DFT results

According to r2SCAN+rVV10, monoclinic LiMgFeO₃ in C2, No. 5 has a highest spin moment of any atom of 3.995 μB.
According to PBEsol, hexagonal Nb₃Co₃GeSi₂ in P6̄, No. 174 has a highest spin moment of any atom of 0.255 μB.
At the r2SCAN level, a nanosheet of monoclinic V₂MnBr₆ in C2/m, No. 12 (1 layer) (remark: not the ground state) shows a highest spin moment of any atom of 4.526 μB.
At the r2SCAN+D3(BJ) level, monoclinic Na₃VBr₆ in C2, No. 5 shows a highest spin moment of any atom of 1.926 μB.
According to r2SCAN, orthorhombic MnFe₃Co(010) surface in Imm2, No. 44 (5.2 Å film) (remark: doubtful: the result may owe much to the strain of another method's geometry) has a highest spin moment of any atom of 3.740 μB.
According to HISS, Sr2CoWO6 in I4/m (remark: not the ground state) has a highest spin moment of any atom of 2.702 μB. As measured, Sr2CoWO6 (P21/c) has an ordered moment of 2.35 μB (powder, for Co, 4 K, neutron diffraction).
According to r2SCAN, VTaO4 in C2/m has a highest spin moment of any atom of 1.560 μB.
According to r2SCAN, a (101̄0)-oriented film of AgTl₂VCl₆ (about 12 Å thick (on the ordered crystal's own axes), with Br for the outermost Cl) has a highest spin moment of any atom of 1.830 μB.
According to r2SCAN, tetragonal K₂NiBr₅ in I4mm, No. 107 has a highest spin moment of any atom of 0.926 μB.
According to rVV10, a nanosheet of monoclinic Mg₂VI₆ in C2/m, No. 12 (2 layers) has a highest spin moment of any atom of 2.740 μB.
According to HISS, triclinic CuV₂O₆(110) surface in P1̄, No. 2 (12.8 Å film) has a highest spin moment of any atom of 0.796 μB.
At the r2SCAN+rVV10 level, cubic Cs₂LiFeCl₆(110) surface in Fm3̄m, No. 225 (14.1 Å film) (remark: not the ground state) shows a highest spin moment of any atom of 4.047 μB.
At the vdW-DF-C09 level, rhombohedral AgCuF₆(101̄0) surface in R3̄, No. 148 (4.5 Å film) shows a highest spin moment of any atom of 0.000 μB.
At the r2SCAN level, trigonal KRuTeO₆(112̄0) surface in P312, No. 149 (10.4 Å film) (remark: not the ground state) shows a highest spin moment of any atom of 1.700 μB.
At the r2SCAN level, MoGaO4 in I41md shows a highest spin moment of any atom of 0.886 μB.
At the rMS-RPBEl level, rhombohedral NaCrSe₂(112̄0) surface in R3m, No. 160 (9.3 Å film) shows a highest spin moment of any atom of 3.159 μB.
According to r2SCAN, As substituting for Sn in tetragonal Sn₂TiO₄ in P4₂/mbc, No. 135 (1 in 8) has a highest spin moment of any atom of 0.277 μB.
At the r2SCAN level, monoclinic Ba₂UCu₂S₅ in C2/m, No. 12 shows a highest spin moment of any atom of 2.076 μB.
According to HSE06+D3, a nanosheet of orthorhombic VOF₂ in Imm2, No. 44 (1 layer) has a highest spin moment of any atom of 1.076 μB.
According to r2SCAN, Sn substituting for vanadium in orthorhombic Cs₂AgVS₄ in Fddd, No. 70 (25% Sn) has a highest spin moment of any atom of 0.091 μB.
At the HSE06 level, Au substituting for Ge in orthorhombic CuGeO₃ (1 in 6) (remark: not the ground state; doubtful) shows a highest spin moment of any atom of 0.749 μB.
According to vdW-DF-cx, chalcopyrite-type AgFeS₂ has a highest spin moment of any atom of 3.171 μB.
At the r2SCAN level, BaRh2F12 in P-1 shows a highest spin moment of any atom of 1.059 μB.
According to LDA, trigonal Mg₃MnN₃ in P3̄, No. 147 has a highest spin moment of any atom of 1.854 μB.